Computed values

Within PW91, tetragonal AlH4Tl (No. 140) ((001) plane strained biaxially by +4.5%) (remark: doubtful: the gap is so narrow that the bands may be inverted) is found to have a mh* (harmonic average over directions) of 0.397 mₑ.

Within DFT-PBEsol, rhombohedral antimony (No. 166) (+0.75% axial strain in the [0001] direction) is found to have an energy relative to the unstrained structure of 0.074 meV/atom and a σ_uniaxial (tensile > 0) of 0.276 GPa.

Within SevenNet-0 (machine-learned potential), InFeO3 (R32) (+3% uniaxial strain along [0001], other dimensions held) is found to have an energy relative to the unstrained structure of 7.220 meV/atom and a σ_uniaxial (tensile > 0) of 6.459 GPa.

Within SevenNet-0 (machine-learned potential), tetragonal CaSn2Ti2 (No. 129) (remark: without LO-TO splitting) is found to have a highest phonon wavenumber at q = 0 (without LO–TO splitting) of 265 1/cm.

trigonal CaCd2P2 (No. 164) (under an applied pressure of 3 GPa) was studied in DFT-PBEsol (remark: doubtful), where its average ε∞ equals 12.03 and its long-wavelength index of refraction (isotropic average) equals 3.469.

trigonal Al2Ga3N6Sc (No. 156) was studied in DFT-PBE, where its CBM effective mass equals 0.23 mₑ.

NaBiS2 (I41/amd) (+3% biaxial strain in the (001) plane) was studied in DFT-PBEsol, where its a equals 5.790 Å, its cell length c equals 11.49 Å, its D_calc equals 5.107 g cm⁻³, its average nearest-neighbor distance ⟨dNN⟩ equals 2.811 Å, its shortest center-to-vertex distance in the Bi coordination polyhedron equals 2.783 Å and its longest Bi–X distance (X = first-shell neighbor) equals 2.896 Å.

monoclinic AlAs6Ga5 (No. 8) (+1.6% axial strain in the [001] direction) was studied in DFT (LDA) (remark: doubtful: the gap is so narrow that the bands may be inverted), where its mh* (harmonic average over directions) equals 0.050 mₑ.

Within DFT-PBE, orthorhombic CoP5Pd4Sr4 (No. 63) is found to have a heat of formation of -0.89 eV/atom.

Within DFT (r2SCAN), NaH6TeO6F (R3) (-2.4% uniaxial strain along [0001]) (remark: doubtful) is found to have a mh* (harmonic average over directions) of 5.715 mₑ.

Within revPBE, monoclinic N7Sc4Y3 (No. 8) (remark: doubtful: it includes the strain energy of another functional's geometry) is found to have a heat of formation of -1.63 eV/atom.

zinc-blende ZnS (No. 216) ((111) plane strained biaxially by +1%) was studied in DFT (r2SCAN), where its atomic volume equals 19.8 A^3/atom. In experiments on unstrained ZnS (F-43m), the volume is 19.84 Å³/atom (diffraction).

Within PET-OMat-S (machine-learned potential), rhombohedral CdS2Zn (No. 160) ((10-10) plane strained biaxially by -1.5%) is found to have an atomic volume of 22.7 A^3/atom.

Within DFT-PBE, tetragonal CdHgO2 (No. 123) ((001) plane strained biaxially by +1.6%) is found to have a theoretical band gap of 0.00 eV.

trigonal Cu5Nb2Ti3 (No. 156) was studied in LDA (VWN), where its electronic DOS in a window of about ±0.2 eV centered on the Fermi energy equals 0.996 states/eV per atom.

Within DFT-PBE, orthorhombic MoO3 (molybdenum trioxide) (No. 40) (remark: doubtful) is found to have a mh* (harmonic average over directions) of 2.865 mₑ.

Within DFT (r2SCAN), fluorite cadmium fluoride (-4.5% axial strain in the [110] direction) (remark: doubtful) is found to have a mh* (harmonic average over directions) of 2.178 mₑ.

rhombohedral Li2PdPtZn4 (No. 166) was studied in DFT-PBEsol, where its elastic tensor component C33 equals 246.8 GPa and its elastic tensor component C44 equals 36.82 GPa.

Within PBE0@PBE, hexagonal ZnSe (zinc selenide) (No. 186) (constrained to the ZnS lattice) is found to have a theoretical Eg (direct) of 3.909 eV. In experiments on unstrained ZnSe (F-43m), the band gap is 2.7 eV (bulk).

Within optB88-vdW, sapphire (alumina) ((0001) plane strained biaxially by -3.6%, remaining dimensions unchanged) is found to have a mh* (harmonic average over directions) of 1.284 mₑ, an energy relative to the unstrained structure of 43.73 meV/atom and an average in-plane stress (tensile positive) of -23.80 GPa.

Within SevenNet-0 (machine-learned potential), In3GaN3As (P3m1) (+2% biaxial strain in the (11-20) plane) (remark: doubtful: it relaxed to a cell whose proportions differ from the given one's by over 8%) is found to have an atomic volume of 17.7 A^3/atom.

Cu3Ag3Sn2 (P4mm) (at 2.5 GPa) was studied in PET-OMat-S (machine-learned potential), where its atomic volume equals 16.7 A^3/atom.

Within DFT (r2SCAN), hexagonal chromium disilicide is found to have a CBM effective mass of 0.90 mₑ. In the lab, it shows an electron mass of 7 m_e (C40, density-of-states, approximate).

Within DFT (LDA), rock-salt HfN (Fm-3m) is found to have an electronic DOS in a window of about ±0.2 eV centered on the Fermi energy of 0.293 states/eV per atom, a Fermi velocity averaged over the Fermi surface of 11.26 10⁵ m/s, a G_Hill of 176.4 GPa, a VRH Young's modulus of 444.8 GPa, an elastic tensor component C11 of 690.7 GPa and an elastic tensor component C12 of 119.2 GPa. When HfN (Fm-3m) is measured, the shear modulus is 174 GPa (rock salt), the Young's modulus is 464 GPa (NaCl type), the C11 is 679 GPa (rock salt) and the C12 is 119 GPa (rock salt).